{"compound": "PbF₂", "space_group": "Immm, orthorhombic", "system": "with +1.6% equibiaxial strain applied parallel to (110)", "method": "GGA-PBEsol", "calculated largest gap near EF [eV]": 4.260, "calculated gap between the highest occupied and lowest unoccupied levels [eV]": 4.260, "experimental value": "unstrained PbF2 (CaF2 type, Fm-3m): band gap = 5.0 eV (approximate)"}
{"compound": "Al₃Cu₂PtIr₂", "space_group": "Cmm2, orthorhombic", "method": "GGA-PBE", "lattice parameter a [angstrom]": 5.540, "unit-cell edge length b [angstrom]": 7.267, "c-axis length [angstrom]": 5.527}
{"compound": "HfSeS", "space_group": "P3m1, trigonal", "system": "Al on the Hf site (Al_Hf) (site 1 of 2), on 1 of 8 sublattice sites", "method": "vdW-DF-cx", "remark": "doubtful", "cell spin magnetic moment [μ_B]": 0.003, "largest local magnetic moment (spin contribution) [μ_B]": 0.000}
{"compound": "(110) cubic ZnS surface", "system": "5.7 Å thick layer", "method": "Stillinger-Weber (force field)", "surface energy [J m⁻²]": 1.19}
{"compound": "ZnSiN2", "space_group": "P3m1", "system": "(11-20) surface, 13.8 Å film", "method": "GGA-PBEsol", "CBM depth below vacuum [eV]": 4.05}
{"compound": "ordered Hf₀.₂Zr₀.₆Ti₀.₂N", "space_group": "Imm2, orthorhombic", "method": "PET-MAD-S 1.6 (machine-learned potential)", "mean atomic volume [Å³ per atom]": 11.6}
{"compound": "AgCu2AuSn2", "space_group": "I4mm", "method": "GGA-PBEsol", "formation energy per atom [eV atom⁻¹]": -0.05}
{"compound": "WC-type NbN", "space_group": "P6̄m2, hexagonal", "system": "Sn on the Nb site (Sn_Nb), biaxial ε∥ = +0.75% on (0001), 12.5% Sn", "method": "GGA-PBE", "DOS near EF (about ±0.4 eV) [states/eV per atom]": 0.187}
{"compound": "Ga2Cu", "system": "(110) film, about 10 Å thick", "method": "GGA-PBEsol", "DOS near EF (about ±0.2 eV) [states/eV per atom]": 0.329}
{"compound": "(100) VTaN surface", "space_group": "P4/nmm, tetragonal", "system": "4.6 Å thick layer", "method": "GGA-PBEsol", "DOS near EF (about ±0.2 eV) [states/eV per atom]": 0.828}
{"compound": "ordered In₀.₂₅Ga₀.₅Al₀.₂₅Sb", "space_group": "Pmm2, orthorhombic", "system": "neutral Sb vacancy (V_Sb) (next to 2 Al and 2 Ga), 32-site supercell", "method": "optB88-vdW", "calculated gap between the highest occupied and lowest unoccupied levels [eV]": 0.000}
{"compound": "Z phase (CrNbN)", "system": "(100) face, 7.5 Å thick layer", "method": "GGA-PBEsol", "remark": "doubtful: the cells may be in different spin or electronic states, so their differences needn't come from the stated change", "surface energy [J m⁻²]": 3.40}
{"compound": "ordered SnSi₁.₅Ge₁.₅C", "space_group": "Cm, monoclinic", "method": "DFT-LDA", "lattice parameter a [angstrom]": 6.410, "unit-cell edge length b [angstrom]": 3.701, "c-axis length [angstrom]": 15.76}
{"compound": "Ag₁₃Mg₃", "space_group": "P4mm, tetragonal", "system": "Cd on the Ag site (Cd_Ag) (site 8 of 9), on 1 of 26 sublattice sites", "method": "GGA-PBE", "remark": "doubtful: it includes the strain energy of another functional's geometry", "energy of substitution [eV]": -0.03}
{"compound": "ordered Zr₀.₅Ti₀.₅O₂", "space_group": "C2/m, monoclinic", "method": "PW91", "calculated VBM–CBM gap [eV]": 2.71, "experimental value": "Zr0.5Ti0.5O2 (alloy, Pbcn): band gap = 3.65 eV (diffuse reflectance at room temperature)"}
{"compound": "(112̄0) CuCo surface", "space_group": "R3̄m, rhombohedral", "system": "4.9 Å thick layer", "method": "GGA-PBE", "workfunction [eV]": 3.79}